formula & symmetry & system & method & calculated E$_{gap}$ [eV] & experiment \\
\hline
AlIn2B3N6 & P31m & - & HSE06@PBE & 3.2 & - \\
orthorhombic TiHf$_3$O$_8$ & Immm & - & GGA-PBE & 2.7 & - \\
orthorhombic AuZnGe$_2$ & Pmn2$_1$ & (100) slab, 8.0 Å film & DFT-LDA & 0.0 & - \\
MgO & - & slab cut parallel to the (001) plane, about 8 Å thick, with Zn for the outermost Mg & PBE+D3 & 1.3 & - \\
rhombohedral GeSb$_2$S$_2$Te$_2$ & R3m & ultrathin sheet, 1 layer & DFT-LDA & 0.7 & - \\
orthorhombic Ga$_3$InPAs$_2$Sb & Pmm2 & - & HSE06 hybrid DFT & 1.0 & - \\
triclinic Ga$_2$Al$_4$ZnAgHf$_4$ & P$\bar{1}$ & - & GGA-PBE & 0.0 & - \\
tetragonal TlCsClI & P4mm & (110) slab, 6.8 Å film & r2SCAN meta-GGA & 3.9 & - \\
orthorhombic SnGaCa$_2$ & Amm2 & - & GGA-PBEsol & 0.0 & - \\
ZrV2O6H2 & P-3m1 & - & PBE+D3(BJ) & 2.6 & - \\
cubic GaAl$_3$P$_4$ & P$\bar{4}$3m & - & GGA-PBE & 1.7 & - \\
InGaN2 & Cm & (010) surface, 15.1 Å film & DFT-LDA & 0.8 & In0.5Ga0.5N (alloy, wurtzite, P63mc): band gap 1.75 eV (film, 295 K, optical absorption) \\
orthorhombic Ni$_4$PtFe$_5$ & Pmmm & (110) slab, 8.4 Å film & r2SCAN meta-GGA & 0.0 & - \\
RhSi & - & slab cut parallel to the (010) plane, about 9 Å thick & GGA-PBEsol & 0.0 & - \\
rhombohedral InSe & R3m & ultrathin sheet, 2 layers & HSE06@PBE & 1.7 & InSe (gamma, layered, R3m): optical gap 1.9 eV (few layers, 2 layers, photoluminescence) \\
Ge2SSe & P21/m & sheet, 4 layers & GGA-PBE & 1.1 & bulk Ge2SSe (alloy, Pnma): band gap 1.28 eV (optical absorption) \\